First-principles data

## GaAsS4 (space group I-4)
PBEsol results
ε(0): 10

## CaScTaCu2 (space group I-4m2)
r2SCAN results
E_form: 0.3 eV per atom

## BaMgPO4F (space group C2/c)
r2SCAN results
remark: doubtful
hole effective mass mh* harmonically averaged over directions: 2.282 m_0

## ordered GaP0.2As0.8 (space group I-4)
evGW0@PBEsol results
computed Eg: 1.6 eV
lab value: GaP0.2As0.8 (alloy, F-43m): band gap 1.65 eV (300 K, direct, electroreflectance)

## ordered In0.5Ga0.5VO4 (space group C2/m)
HLE16 results
ε∞ (isotropic average): 3.839
orientationally averaged refractive index in the long-wavelength limit: 1.959

## ordered Zn0.2Cd0.8S0.2Se0.8 (space group Imm2), sheared by +1.5% between the [100] and [010] axes
MACE-MPA-0 (machine-learned potential) results
energy relative to the unstrained structure: 0.166 meV per atom
τ: 0.126 GPa

## LaHS2 (space group P21/m), -2% axial strain in the [100] direction
HISS results
lowest zone-centre optic mode frequency (negative when imaginary): 70.71 cm⁻¹

## Ga3AlSb3As (space group Pm)
HISS results
computed minimum vertical band gap: 0.563 eV

## HfMoSi2C4 (space group P3m1)
HSE06 results
computed Eg: 0.0 eV

## RbLi2PBr6 (space group R-3)
PBEsol results
ε(0): 12

## Ru2RhCo (space group P2/m)
SevenNet-l3i5 (machine-learned potential) results
lowest zone-centre optic mode frequency (negative when imaginary): 40.09 cm⁻¹

## Zn3S2Te (space group P3m1), (0001) plane strained biaxially by -1%
PBEsol0 results
computed minimum vertical band gap: 1.804 eV

## PtPdTe3S (space group P3m1)
HSE06+D3(BJ) results
DOS within ~0.2 eV of EF: 0.296 states/eV per atom

## MgAg2SiSe4 (space group I-4)
HSE06 results
computed minimum vertical band gap: 2.268 eV
hole effective mass mh* harmonically averaged over directions: 0.946 m_0
modulus of rigidity (Hill average): 15.87 GPa
VRH-averaged elastic modulus E: 43.07 GPa
C11: 65.50 GPa
C12: 42.39 GPa

## Ti3Ta3Al2C4 (space group P3m1)
PBEsol results
DOS within ~0.4 eV of EF: 0.310 states/eV per atom
modulus of rigidity (Hill average): 144.9 GPa
VRH-averaged elastic modulus E: 350.5 GPa
C11: 391.1 GPa
C12: 99.42 GPa
C13: 120.9 GPa

## Ru2CuAl3 (space group Cmmm), on the lattice of Ru2AuAl3
vdW-DF-C09 results
DOS within ~0.2 eV of EF: 0.346 states/eV per atom

## LaTeCl (space group Pnma)
evGW0@r2SCAN results
computed Eg: 2.3 eV

## Sn2GeSi2 (space group R-3m)
PET-MAD-S 1.6 (machine-learned potential) results
remark: without LO-TO splitting
maximum zone-center phonon frequency (no LO-TO splitting): 414 cm⁻¹

## HfAlSe (space group P4/nmm)
r2SCAN results
calculated density: 8.145 g/cm³
mean NN distance: 2.706 Å
lattice constant a: 3.675 Å
length of lattice vector c: 8.587 Å
average of the 4 shortest interatomic distances from the Al site: 2.599 Å

## Ga3AlPN3 (space group Pm), +0.8% axial strain in the [100] direction
r2SCAN results
computed Eg: 0.2 eV

## C3Si7 (space group I-4m2)
mTASK results
computed Eg: 0.0 eV

## AuZn4 (space group I4/mmm)
PBEsol results
remark: without LO-TO splitting
maximum zone-center phonon frequency (no LO-TO splitting): 192 cm⁻¹

## Nb7Au (space group P4/mmm), under 8 GPa pressure
r2SCAN results
DOS within ~0.2 eV of EF: 0.822 states/eV per atom

## ordered Zn0.5Cd0.5S0.5Se0.5 (space group Cm), +1% (001) biaxial strain, out-of-plane dimension fixed
HISS results
computed Eg: 2.5 eV
lab value: Zn0.5Cd0.5S0.5Se0.5 (wurtzite, P63mc): band gap 2.45 eV (film, 300 K, optical transmission)

## rock-salt InSe (space group Fm-3m)
PBEsol results
DOS within ~0.2 eV of EF: 0.482 states/eV per atom
mean Fermi velocity ⟨vF⟩: 8.800 10⁵ m/s

## LiIrSe2 (space group P-3m1)
r2SCAN results
calculated density: 8.187 g/cm³
mean NN distance: 2.579 Å
lattice constant a: 3.807 Å
average of the 8 shortest interatomic distances from the Li site: 2.780 Å

## Sn3SSe2 (space group C2/c)
BEEF-vdW results
cell volume per atom: 28 Å3/atom

## Cd7HgS8 (space group P3m1)
PBEsol results
E_form: -0.6 eV per atom

## CdAlAsO (space group Pca21)
PBEsol results
shear sound speed (polycrystalline): 2.196 km s⁻¹
ΘD (elastic): 277.2 K

## TiGeO4 (space group I41/a)
HSE06 results
computed Eg: 4.3 eV

## Ba4Pt (space group P2/m)
PBEsol results
lattice constant a: 7.341 Å
b lattice parameter: 4.548 Å
length of lattice vector c: 7.563 Å
calculated density: 4.896 g/cm³
mean NN distance: 3.046 Å
lattice angle β of the conventional cell: 91.01 deg

## La2Cu2GeSn (space group P-6m2)
PBEsol results
cell volume per atom: 23 Å3/atom